DFT results

When InAu3 (Pm-3m) is calculated with GGA-PBE, the atomic volume is 19.0 Å3/atom. As measured, InAu3 (Pmmn) has a volume of 17.98 Å³/atom (diffraction).
We ran GGA-PBE on Al4Co2MoW (Pmm2) (remark: not the ground state) and found that its atomic volume is 13.9 Å3/atom.
When Ag6InSn (P4/mmm) (+1% biaxial strain in the (001) plane) is calculated with PET-OMat-S (machine-learned potential), the atomic volume is 19.3 Å3/atom.
We ran GGA-PBE on NbTaLiNaO6 (C2) and found that its atomic volume is 13.4 Å3/atom.
We ran PET-OMat-S (machine-learned potential) on W3Ti3C5 (Cm) and found that its atomic volume is 11.1 Å3/atom.
When Ag5Au3 (Pm) (uniaxial [100] strain of -2%) is calculated with SevenNet-l3i5 (machine-learned potential), the atomic volume is 18.0 Å3/atom.
We ran LAK on 1T-PdTe2 and found that its atomic volume is 27.7 Å3/atom. As measured, it has a volume of 23.90 Å³/atom (113 K, diffraction).
We ran rigid-ion Morse (force field) on Zn4MgO5 (I-4m2) (ε_biax = -3% in the (100) plane) and found that its atomic volume is 11.4 Å3/atom.
We ran GGA-PBEsol on LaPt2GePb (Pmm2) and found that its atomic volume is 21.4 Å3/atom.
When ScCuS2 (P3m1) is calculated with GGA-PBE, the atomic volume is 18.4 Å3/atom. When it is measured, the volume is 18.40 Å³/atom (diffraction).
When GaInCu2O4 (P-3m1) (ε_biax = +2.4% in the (0001) plane) is calculated with PBE+D4, the atomic volume is 12.9 Å3/atom.
When Ta (Im-3m) is calculated with PET-MAD-S 1.6 (machine-learned potential), the atomic volume is 18.1 Å3/atom. As measured, it has a volume of 18.06 Å³/atom (diffraction).
When PtPdSi2 (Pmc21) (+1% uniaxial strain along [001]) is calculated with rev-vdW-DF2, the atomic volume is 15.3 Å3/atom.
We ran rigid-ion Morse (force field) on SnGe3O8 (Cmmm) (uniaxial [010] strain of +1.2%) and found that its atomic volume is 10.1 Å3/atom.
When CdZnO2 (P4/mmm) (at a pressure of 3 GPa) is calculated with GGA-PBEsol, the atomic volume is 11.4 Å3/atom.
When NbGe3O8 (R-3m) (at a pressure of 2.5 GPa) is calculated with SevenNet-0 (machine-learned potential), the atomic volume is 9.9 Å3/atom.
When NiBr2 (R-3m) (ε_biax = +1.6% in the (0001) plane) is calculated with vdW-DF-C09, the atomic volume is 22.8 Å3/atom. Measurements on unstrained NiBr2 (R-3m) find a volume of 24.21 Å³/atom (diffraction).
When Sn2InTaO6 (P4/mmm) is calculated with GGA-PBE, the atomic volume is 14.1 Å3/atom.
When Ni3CoSi8 (C2/m) (uniaxial [010] strain of +2%) is calculated with GFN1-xTB (tight binding), the atomic volume is 14.6 Å3/atom.
When NiBiO3 (P4mm) (at a pressure of 6 GPa) is calculated with SevenNet-0 (machine-learned potential), the atomic volume is 11.1 Å3/atom.
When W2O3Se3 (Cmm2) is calculated with GGA-PBEsol, the atomic volume is 26.3 Å3/atom.
When SnGeSi2O8 (P321) (ordering with P321 symmetry, 100% of pairs unlike) is calculated with rigid-ion Morse (force field), the atomic volume is 19.1 Å3/atom.
When AuSbS2 (P3m1) is calculated with GGA-PBEsol, the atomic volume is 25.2 Å3/atom.
We ran RPBE on SnCd2O4 (Pbam) and found that its atomic volume is 13.8 Å3/atom. In the lab, it shows a volume of 12.51 Å³/atom (diffraction).
When Zr2TiHfS8 (C2/m) is calculated with PET-MAD-S 1.6 (machine-learned potential), the atomic volume is 22.7 Å3/atom.
When spinel In2MnO4 is calculated with MACE-MPA-0 (machine-learned potential), the atomic volume is 13.7 Å3/atom.
We ran PET-MAD-S 1.6+D3(BJ) (machine-learned potential) on BiSbSeTe2 (Cm) and found that its atomic volume is 31.8 Å3/atom.
We ran PET-OMat-S (machine-learned potential) on Al2Co2Ti (I4/mmm) (ε_biax = +2% in the (001) plane) and found that its atomic volume is 13.6 Å3/atom.
We ran GGA-PBEsol on Ta4HfC5 (C2/m) (uniaxial [010] strain of -1.6%) and found that its atomic volume is 11.1 Å3/atom.
When rock-salt AgF (uniaxial [001] strain of +1.2%) is calculated with PET-MAD-S 1.6 (machine-learned potential), the atomic volume is 15.0 Å3/atom. Experimentally, unstrained AgF (Fm-3m) has a volume of 14.89 Å³/atom (diffraction).
When Sn2CdMgO4 (Amm2) is calculated with GGA-PBE, the atomic volume is 15.7 Å3/atom.
We ran MACE-MPA-0 (machine-learned potential) on CaSc2FeO6 (R-3) and found that its atomic volume is 12.8 Å3/atom.